Formula; Space group; Case; Theory; Result; lab value
Ti4ZnGe7; I-4m2; (110) surface; LDA; E_surf 1.66 J/m^2; -
AgIn(SeO4)2; C2/m, No. 12; -; r2SCANh; E_f -0.89 eV atom⁻¹; -
Fe7Ni; Im-3m; (110) surface; r2SCAN; r2SCAN molecular adsorption energy of H2O -0.45 eV; -
intermetallic MnCoAl2; P4/mmm, No. 123; -; r2SCAN; "root mean square Fermi velocity 5.74 10⁵ m/s; a-axis plasma energy ħω_p 4.14 eV; plasma energy along the b direction 4.14 eV; plasma frequency for light polarized along c 5.82 eV"; -
HfSeS; P3m1, No. 156; -; HSE06+D3; magnetic moment per atom 0.00 μ_B/atom; -
SrCd2Sb2 (strontium cadmium antimonide); P-3m1, No. 164; -; r2SCAN+rVV10; "ρ 6.11 g cm⁻³; decomposition energy (negative if stable) -60 meV atom⁻¹; cohesive energy per atom 2.68 eV atom⁻¹"; -
In4Te3 (indium telluride); Pnnm, No. 58; -; HSE06; "calculated E_g^dir 0.52 eV; calculated band gap including spin-orbit coupling 0.47 eV"; band gap = 0.46 eV, band gap = 0.48 eV (In4Se3 type, orthorhombic, direct)
C2F6; C2/m, No. 12; -; r2SCAN+rVV10; bulk modulus B 12 GPa; -
Ba2CaWO6 (barium calcium tungsten oxide); I4/m, No. 87; (101) facet; r2SCAN; E_surf 1.17 J/m^2; -
CuBC4N4(211); P-43m, No. 215; -; r2SCAN; E_surf 0.39 J/m^2; -
Ag2SnSe3 (silver tin selenide); Cc, No. 9; -; DD-r2SCANH with spin-orbit coupling; DD-r²SCANH E_g(min. direct) − E_g(fundamental) 0.05 eV; -
Ba2Zr3RuF20 (barium zirconium ruthenium fluoride); P1, No. 1; -; r2SCAN; bulk modulus B 37 GPa; -